First-principles data

* YbRe3O12 (P6_3/m, #176): DFT-r2SCAN volume per atom 16.3 A^3/atom [experimental value: volume 16.42 Å³/atom (diffraction)]
* ordered VSe1.5S0.5 (P-6m2, #187): r2SCAN+rVV10 (remark: the magnetic order is undecided) magnetic moment per atom 0.00 μ_B/atom
* LaAsP4 (P2_1/m, #11): DFT-HSE06 computed E_g 0.62 eV
* Lu2NiMnO6 (P2_1/c, #14): r2SCAN+U+rVV10 magnetic moment per atom 0.50 μ_B/atom [experimental value: saturation moment per atom 0.52 μB (2.5 K, magnetometry)]
* ThWB4 (Cmmm): r2SCAN+rVV10 rigidity modulus 204 GPa, Young's modulus 475 GPa
* SrZnAsF (P4/nmm, #129), (102) facet: DFT-r2SCAN valence band maximum below the vacuum level 3.55 eV
* MgPd5Si (P4/mmm, #123): DFT-r2SCAN volume per atom 15.3 A^3/atom
* Nb5Mo (P4/mmm, #123): DFT-r2SCAN ΔH_f -0.04 eV atom⁻¹